r²SCAN+rVV10 run on SnCdRbCsTe₄(010) surface (space group Fdd2, No. 43) finished: surface energy per unit area = 0.24 J m⁻²
r²SCAN run on Ho2CuGe3 (space group P3m1) finished: shear elastic modulus = 39 GPa, Young's modulus E = 102 GPa
r²SCAN run on AlCo₃O₆ (space group R3, No. 146) finished: volume per atom = 8.8 Å3/atom
HSE06 run on LiMgAs (space group F-43m) finished: volume per atom = 19.5 Å3/atom
r²SCAN run on TiZnN₂ (space group P4̄m2, No. 115) finished: crystal density = 4.92 g cm⁻³, energy relative to the most stable decomposition products = 22 meV atom⁻¹, cohesive energy per atom = 4.98 eV atom⁻¹
r²SCAN run on Ga₅Ta₁₀GeC₂ (space group Pmma, No. 51) finished: volume per atom = 15.1 Å3/atom
r²SCAN run on AlLa₂O₄(101) surface (space group I4/mmm, No. 139) finished: work function φ = 2.15 eV
r²SCAN run on Ta₂CaLiO₄F (space group P6̄c2, No. 188) finished: total magnetic moment per atom = 0.00 μB/atom
r²SCAN+rVV10 run on In₂O₂F (space group Ibca, No. 73) finished: spectral width of the transparent region above the lowest plasmon frequency = 2.67 eV, energy width of the hyperbolic regime = 0.00 eV, chroma C* = 85, CIELAB lightness = 63, a* = 31, b* value = 79
r²SCAN run on Sn2GeTa4O13 (space group P1), temperature: 300 finished: average LTC at 300 K excluding isotope scattering, from r2SCAN Boltzmann transport calculations = 2.31 W/(m K), proportion of heat-carrying phonon scattering due to four-phonon interactions in an r2SCAN BTE calculation at 300 K = 8.1 %, Λ50 at 300 K (phonon BTE, r2SCAN) = 32.8 nm
strained cells' levels (r²SCAN, without spin-orbit coupling) run on ZnTe₂ (space group Pa3̄, No. 205), temperature: 600, bands: hse06, carriers: electrons, doping: 19 finished: deformation potential constant E1 for electrons = 1.2 eV
HSE06 run on YAgTe2 (space group P3m1) finished: total magnetic moment per atom = 0.00 μB/atom
r²SCAN run on D8m Mo₅Si₃ finished: line resistivity at 8 nm linewidth and 300 K (square cross-section, r2SCAN) = 62.3 μΩ-cm
r²SCAN+D4 run on Pt3Te4 (space group P-3m1) finished: volume per atom = 23.0 Å3/atom; vs measured: Pt3Te4 (R-3m): volume = 23.21 Å³/atom (diffraction)
r²SCAN run on DyKS₂ (space group R3̄m, No. 166) finished: volume per atom = 25.8 Å3/atom; vs measured: volume = 25.68 Å³/atom (294 K, diffraction)
r²SCAN+rVV10 run on BiGeO₄ (space group I4₁/a, No. 88) finished: enthalpy of formation = -1.44 eV atom⁻¹
Boltzmann equation in PET-MAD, on a structure that the potential relaxed and DFT didn't, with Ta's mass set to 92.9 run on Ru2TaIn (space group Fm-3m), temperature: 300, mass of: Ta, mass: 92.9 finished: phonon ⟨Γ/ω⟩ at 300 K (MLIP, BTE, modified mass for one element) = 0.32 %, off-diagonal share of the phonon thermal conductivity at 300 K (BTE, machine-learned force field, mass of one atomic species changed) = 0.61 %, proportion of heat-carrying phonon scattering due to 4-phonon interactions at 300 K (Peierls-Boltzmann equation, machine-learning force field, one element assigned a different mass) = 9.9 %, κ-weighted median phonon MFP at 300 K with mass substitution on one element (Boltzmann transport, ML force field) = 35.4 nm
r²SCAN run on CuGaSi2As4 (space group I-42m) finished: enthalpy of formation = -0.18 eV atom⁻¹
r²SCAN run on UKS₃ (space group I4/mcm, No. 140) finished: max. atomic moment = 1.22 Bohr magnetons, spontaneous magnetization = 0.00 T, FM stabilisation energy against the most favourable competing order = -23 meV per magnetic atom
PBEsol, with the gap widened to HSE06's run on ordered Mg₀.₂₅Zn₀.₇₅Se (space group I4̄2m, No. 121) finished: optical dielectric constant ε∞ with the gap opened to match HSE06 = 5.6, static relative permittivity εr with the bandgap opened to match HSE06 = 8.6
r²SCAN run on Ag₃Li₄Se (space group Cmcm, No. 63) finished: volume per atom = 16.9 Å3/atom
r²SCAN run on NbPtO₂ (space group P6̄m2, No. 187) finished: enthalpy of formation = -1.79 eV atom⁻¹
r²SCAN+rVV10 with independent particles and HSE06's gap, where absorption reaches 1 per μm run on Na₂N₂O₃ (space group P1̄, No. 2), gap: HSE06, wavelength: 589, thickness: 500 (remark: by direct transitions alone, 0.03 eV above the indirect gap) finished: E(α = 1 μm⁻¹) = 4.24 eV
r²SCAN run on Co3PtSi4 (space group R3) finished: volume per atom = 11.5 Å3/atom
r²SCAN run on Rb₆Si₈O₁₉ (space group C2, No. 5) finished: crystal density = 2.55 g cm⁻³, energy relative to the most stable decomposition products = 106 meV atom⁻¹, cohesive energy per atom = 5.58 eV atom⁻¹
r²SCAN run on Cs₅SiBiAs₂(001) surface (space group Pnma, No. 62) finished: surface energy per unit area = 0.17 J m⁻²
r²SCAN+rVV10 run on SnCa₄Te₅ (space group I4/mmm, No. 139) finished: total magnetic moment per atom = 0.00 μB/atom
HSE06 run on Ga₂BaSiS₆ (space group P1, No. 1) finished: enthalpy of formation = -1.17 eV atom⁻¹
r²SCAN run on Ti₅La₂O₁₃ (space group C2, No. 5) finished: calculated bandgap energy = 2.27 eV
r²SCAN run on PbMg₂(301) surface (space group P4₂/mnm, No. 136) (remark: perhaps lowered by a distortion) finished: surface energy per unit area = 0.39 J m⁻²
GGA-PBEsol run on AgCuDy₂ (space group Fm3̄m, No. 225) finished: crystal density = 9.66 g cm⁻³, electronic density of states at the Fermi level N(EF) = 0.53 per eV per atom
r²SCAN, Reuss's bound at 300 K run on GaScZnS₄ (space group I4̄, No. 82) finished: r2SCAN-calculated K_Reuss at 300 K = 42.3 GPa